{"compound": "ScNb2B2", "space_group": "P4/mbm", "method": "r2SCAN", "volume [Å³ per atom]": 13.1}
{"compound": "zinc-blende CuBr", "lab value": "volume = 23.03 Å³/atom (diffraction)", "method": "r2SCAN", "volume [Å³ per atom]": 22.6}